fluorite-type CoSi2 by PBEsol => bulk modulus 195 GPa; vs experimental value: CoSi2 (Fm-3m): bulk modulus 158 GPa (298 K, 660 A film on Si(100), from fitted C11 and C12, Brillouin scattering)
FeCoPd in No. 44 by PET-OMat-S (machine-learned potential) => bulk modulus 104 GPa
wurtzite CdSe in No. 186 by r2SCAN => bulk modulus 52 GPa; vs experimental value: bulk modulus 53 GPa (wurtzite)
Ca3PbO in No. 221, at the lattice parameters of Ba3PbO by MACE-MPA-0 (machine-learned potential) => bulk modulus 4 GPa
ordered PbZr0.5Ti0.5O3 in No. 38 by PBE (remark: doubtful: the cell is unstable against strain in DFT) => bulk modulus 101 GPa; vs experimental value: PbZr0.5Ti0.5O3 (alloy): bulk modulus 76 GPa (ceramic, sample possibly porous)
ordered In0.5Sc0.25Al0.25N in No. 6 by PBEsol => bulk modulus 151 GPa
NiAl2O4 spinel by PBEsol => bulk modulus 205 GPa
BiTiO3 in No. 160 by PBEsol => bulk modulus 175 GPa